- In3GaP4 (space group P-43m): WC calculated smallest direct gap 0.732 eV; vs measured: In0.75Ga0.25P (P63mc): band gap 1.6 eV (nanostructure, 10 K, photoluminescence assigned to band-to-band emission)
- CdCO3 (cadmium carbonate) (space group R-3c), fixed MnCO3 cell: PBEsol calculated smallest direct gap 4.231 eV
- Ca2OsH6 (space group Fm-3m): HSE06 calculated smallest direct gap 4.073 eV
- Sn2Zn2S3Se (space group P3m1): PBEsol calculated smallest direct gap 1.244 eV
- chalcopyrite copper indium telluride, (100) biaxial strain, ε = -0.75%: PBEsol (remark: doubtful: the gap is so narrow that the bands may be crossed or inverted) calculated smallest direct gap 0.053 eV; vs measured: unstrained CuInTe2 (chalcopyrite, I-42d): band gap 0.95 eV (298 K)
- ScIn3N4 (space group Pm-3m), -1.5% biaxial strain in the (001) plane: HSE06 calculated smallest direct gap 2.055 eV
- half-Heusler HfPtGe (space group F-43m): GLLB-SC calculated smallest direct gap 1.437 eV
- wurtzite GaP (space group P63mc), +2.4% uniaxial strain along [11-20], other dimensions held: GW (G0W0 from LDA) calculated smallest direct gap 1.816 eV; vs measured: GaP (wurtzite, P63mc): band gap 2.13 eV (nanostructure, 4 K)
- cubic rubidium selenide, P = 1 GPa: r2SCAN calculated smallest direct gap 2.677 eV
- orthorhombic lanthanum scandate (space group Pnma), (001) biaxial strain, ε = -2%: HSEsol calculated smallest direct gap 5.745 eV; vs measured: unstrained LaScO3 (Pnma): band gap 6.0 eV (onset of optical conductivity)
- Li2WO4 (lithium tungstate) (space group Fd-3m), (001) biaxial strain, ε = +2.4%: HSE06@PBE calculated smallest direct gap 6.477 eV
- PbSiP2 (space group R3m), +1.6% biaxial strain in the (0001) plane: PBE+D3(BJ) calculated smallest direct gap 0.709 eV
- Hf2ZrTiO8 (space group Pm): B3LYP calculated smallest direct gap 4.895 eV
- SrMg2Bi2 (space group P-3m1): PBE0@PBE calculated smallest direct gap 1.624 eV
- Sr2ZrTiO6 (space group I4/m): PBE+U calculated smallest direct gap 3.015 eV
- Sn4SSe3 (space group Pm), fixed Ge4SSe3 cell: optB88-vdW (remark: doubtful: the gap is so narrow that the bands may be crossed or inverted) calculated smallest direct gap 0.635 eV; vs measured: unstrained Sn4SSe3 (alloy, Pnma): band gap 0.99 eV (77 K)